Simulation summary

r2SCAN+rVV10 run on WMoS4 (space group P-6m2), +4.5% biaxial strain in the (0001) plane finished: energy difference ΔE with respect to the unstrained lattice = 62.59 meV atom⁻¹, mean in-plane stress σ_∥ (positive = tensile) = 11.56 GPa
PET-OMAD-S (machine-learned potential) run on In2GaAlSb4 (space group No. 8) finished: shear modulus (VRH average) = 23.77 GPa, VRH Young's modulus = 60.68 GPa, Poisson's ratio from the Hill-averaged bulk and shear moduli = 0.276, calculated Vickers hardness (empirical relation) = 3.590 GPa, longitudinal acoustic velocity (polycrystalline average) = 3.798 km s⁻¹, polycrystalline shear wave velocity = 2.111 km s⁻¹
r2SCAN run on Y2S2Te (space group No. 71) finished: mean atomic volume = 30.3 Å³ per atom
r2SCAN run on CuInSiGeO6 (space group No. 146) finished: density ρ = 6.626 g cm⁻³, average distance from each atom to its closest neighbor = 1.869 angstrom, cell length a = 5.062 angstrom, c lattice constant = 12.71 angstrom, avg. distance from Ge to its 6 NNs = 1.924 angstrom, avg. distance from Si to its 6 NNs = 1.814 angstrom
MACE-MPA-0 (machine-learned potential) run on Ta2W3C5 (space group Amm2) finished: bulk modulus = 411 GPa
LDA run on Pd2In (space group No. 160) finished: mean atomic volume = 16.1 Å³ per atom
PBEsol run on CaSn2Te3 (space group No. 164) finished: elastic constant C13 = 34.72 GPa, elastic constant C33 = 67.41 GPa, elastic constant C44 = 42.01 GPa, Poisson's ratio from the Hill-averaged bulk and shear moduli = 0.253, longitudinal acoustic velocity (polycrystalline average) = 3.712 km s⁻¹, polycrystalline shear wave velocity = 2.135 km s⁻¹
PET-MAD-S 1.6+D3(BJ) (machine-learned potential) run on WAlO4 (space group No. 12) finished: mean atomic volume = 9.8 Å³ per atom [measured: volume = 9.78 Å³/atom (diffraction)]
MACE-MPA-0 (machine-learned potential) run on HfZrV10 (space group No. 12), (001) biaxial strain, ε = +0.8% finished: energy difference ΔE with respect to the unstrained lattice = 0.876 meV atom⁻¹, mean in-plane stress σ_∥ (positive = tensile) = 1.173 GPa
LDA run on Mg2Bi2S4IBr (space group No. 8) finished: average electron effective mass = 0.34 mₑ
PBEsol run on SrMg5Te6 (space group No. 12) finished: average electron effective mass = 0.28 mₑ
DD-r2SCANH run on Ag2SnGeBr6 (space group No. 146), -3% uniaxial deformation along [0001] finished: calculated direct gap E_g,dir = 4.439 eV